First-principles data

SCC-DFTB (tight binding) predicts that the (001) surface plane of silver (Ag) (Fm-3m) (film thickness 6.2 Å) has a calculated electronic band gap of 0.00 eV. Experiment gives bulk Ag (Fm-3m) a band gap of 0 eV (a metal, no gap).
PBE0@PBE predicts that the (11-20) BaMg2P2 surface (P-3m1) (film thickness 8.8 Å) has a calculated E_g (direct) of 2.851 eV.
DFT-PBEsol gives Mn3Sn (P63/mmc) a net spin moment of 1.25 μB per atom.
PBE+D3(BJ) predicts that a 2D sheet of Bi2Te2S (R3m) (1 ML) (remark: doubtful) has an ionization potential of 5.27 eV.
rev-vdW-DF2 gives PbGe3Se4 (I4/mmm) a calculated electronic band gap of 0.00 eV.
DFT-PBEsol gives the (001) surface of TiB (Pnma) (6.8 Å film) a workfunction of 3.70 eV.
SCAN predicts that the (100) orthorhombic barium hydride surface (film thickness 9.9 Å) (remark: doubtful: it includes the strain energy of another functional's geometry) has a specific surface energy of 0.44 J/m^2.
DFT-PBEsol predicts that the (11-20) Hf5Zr surface (P-6m2) (film thickness 6.3 Å) has a specific surface energy of 2.00 J/m^2.